Calculations on Li2Ca2SbBi (space group P-6m2) with optB88-vdW yield a calculated smallest direct gap of 0.863 eV. Calculations on Mg4S2SeTe (space group P4mm) with PBEsol yield a calculated smallest direct gap of 1.651 eV. With HSE06, we obtain for Pb3MgSe2Te2 (space group R3m) (+1% equibiaxial strain in (10-10)) a calculated smallest direct gap of 1.139 eV, an E_strained − E_unstrained of 1.339 meV atom⁻¹ and a mean biaxial stress (tension positive) of 0.699 GPa. Calculations on w-BN (space group P6_3mc) (ε_[11-20] = +1.2%, uniaxial) with AM05 yield a calculated smallest direct gap of 8.113 eV. As measured, BN (hexagonal (layered), P63/mmc) has a smallest direct gap of 6.42 eV (film, 300 K, photocurrent excitation spectroscopy). With DD-r2SCANH, we obtain for Lu2Si2S7 (space group C2/m) a calculated smallest direct gap of 3.605 eV. Calculations on HfS2 (space group Pa-3) with N12-SX yield a calculated smallest direct gap of 1.638 eV. Calculations on AgGaTe2 (space group I-42d) with PBEsol yield a calculated smallest direct gap of 0.270 eV. In experiments on AgGaTe2 (I-42d), the band gap is 1.15 eV. Calculations on CdZn5S6 (space group P-4m2) with DD-r2SCANH yield a calculated smallest direct gap of 3.559 eV. With HSE06, we obtain for ScAl3N4 (space group Amm2) (+1% biaxial strain in the (010) plane) a calculated smallest direct gap of 4.386 eV. With HSE06, we obtain for ZnGaAsO (space group Pca2_1) a calculated smallest direct gap of 1.225 eV, a harmonic average of the effective mass of holes over crystal directions of 1.067 m_0, a Hill-averaged shear modulus GH of 42.63 GPa, a VRH Young's modulus of 110.2 GPa, a νH of 0.293 and a polycrystalline longitudinal sound velocity of 5.091 km/s. With HSE06, we obtain for Na2O (space group Fm-3m) a calculated smallest direct gap of 3.497 eV. Calculations on delta-GaSe (space group P63mc) with r2SCAN0 yield a calculated smallest direct gap of 2.747 eV. In experiments on GaSe (P63mc), the band gap is 3.0 eV (film, 2 layers, 77 K, scanning tunnelling spectroscopy).